Simulation summary

compound & symmetry & theory & result \\
\hline
orthorhombic ZnCdHg2S4 & Pmm2 & DFT (r2SCAN) & net magnetization 0.00 μB per atom \\
orthorhombic strontium zinc oxide (SrZnO2) & Pnma & a hybrid's calculation of manganese's light (HSE06 ΔSCF on r2SCAN+U's structure, scaled to measurement) & luminescence energy of divalent manganese 2.15 eV \\